{"formula": "KAsCO", "sg": "R3m", "xc": "LAK", "remark": "doubtful: it includes the strain energy of another functional's geometry", "formation energy [eV/atom]": -0.61}
{"formula": "Ge2HfTiO6", "sg": "Fm-3m", "xc": "LDA", "formation energy [eV/atom]": -2.39}
{"formula": "SnAl₂HfO₆", "sg": "R3", "xc": "LDA", "remark": "doubtful: it includes the strain energy of another functional's geometry", "formation energy [eV/atom]": -3.00}
{"formula": "Ag₃SeS₂", "sg": "P4/mmm", "xc": "PBE", "formation energy [eV/atom]": 0.30}
{"formula": "YScInN₃", "sg": "C2/m", "case": "ordered C2/m structure with 57% unlike-atom pairs", "xc": "PBEsol", "formation energy [eV/atom]": -1.23}
{"formula": "Pb₃SnSe₂Te₂", "sg": "Pmmm", "xc": "PET-MAD-S 1.6 (machine-learned potential)", "formation energy [eV/atom]": -0.50}
{"formula": "Si₂CGe", "sg": "P3m1", "xc": "LDA", "formation energy [eV/atom]": 0.36}
{"formula": "InGaPSb", "sg": "Pm", "xc": "SCAN", "remark": "doubtful: it includes the strain energy of another functional's geometry", "formation energy [eV/atom]": -0.20}
{"formula": "InBiOF₅", "sg": "C2/m", "xc": "PBEsol", "formation energy [eV/atom]": -2.04}
{"formula": "Sr₃Ti₂SnO₉", "sg": "P3̄m1", "xc": "PBE", "formation energy [eV/atom]": -2.83}
{"formula": "Li₂GeMoO₆", "sg": "R3̄", "xc": "PBEsol", "formation energy [eV/atom]": -2.01}
{"formula": "C14 Laves phase TiFe₂", "xc": "PBEsol", "formation energy [eV/atom]": -0.34, "experiment": "formation enthalpy = -81.6 kJ/mol (298 K, solution calorimetry in liquid Al)"}